{"formula": "tetragonal MgTaNbO6", "sg": "P-42_1m", "xc": "DFT (r2SCAN)", "volume [Å³ per atom]": 11.4}
{"formula": "trigonal ScCu2GaO4", "sg": "P-3m1", "case": "-0.8% uniaxial strain along [0001]", "xc": "DFT (PBEsol)", "volume [Å³ per atom]": 11.8}
{"formula": "trigonal WMoSe3Te", "sg": "P3m1", "case": "-1.2% biaxial strain in the (0001) plane", "xc": "PBE+D3(BJ)", "volume [Å³ per atom]": 20.5}
{"formula": "rhombohedral Bi2Sb2Se3Te3", "sg": "R3m", "case": "-3% biaxial strain in the (0001) plane", "xc": "PBE+D3(BJ)", "volume [Å³ per atom]": 28.9}
{"formula": "rhombohedral lanthanum oxyfluoride", "xc": "CHGNet 0.3.0+D3(BJ) (machine-learned potential)", "volume [Å³ per atom]": 15.8, "experiment": "volume 15.96 Å³/atom (diffraction)"}
{"formula": "rhombohedral LiNbTeO6", "sg": "R3", "xc": "DFT (PBE)", "volume [Å³ per atom]": 11.7}
{"formula": "monoclinic MgZnAl4O8", "sg": "Cm", "case": "-1.5% biaxial strain in the (001) plane", "xc": "DFT (r2SCAN)", "volume [Å³ per atom]": 9.6}
{"formula": "rhombohedral BiRuO3", "sg": "R3c", "case": "+0.8% biaxial strain in the (0001) plane", "xc": "DFT (PBE)", "volume [Å³ per atom]": 12.4}
{"formula": "C15 NaPt2", "xc": "PET-OMAD-S (machine-learned potential)", "volume [Å³ per atom]": 17.4, "experiment": "volume 17.45 Å³/atom (diffraction)"}
{"formula": "SbNbCl4I4", "sg": "Pmmm", "xc": "PBE+D3(BJ)", "volume [Å³ per atom]": 30.8}
{"formula": "FeOF", "sg": "Pmn21", "case": "-1.2% biaxial strain in the (001) plane", "xc": "DFT (PBEsol)", "volume [Å³ per atom]": 10.6}
{"formula": "tetragonal HfTaC2", "sg": "P4/mmm", "case": "at 20 GPa", "xc": "DFT (r2SCAN)", "volume [Å³ per atom]": 11.0}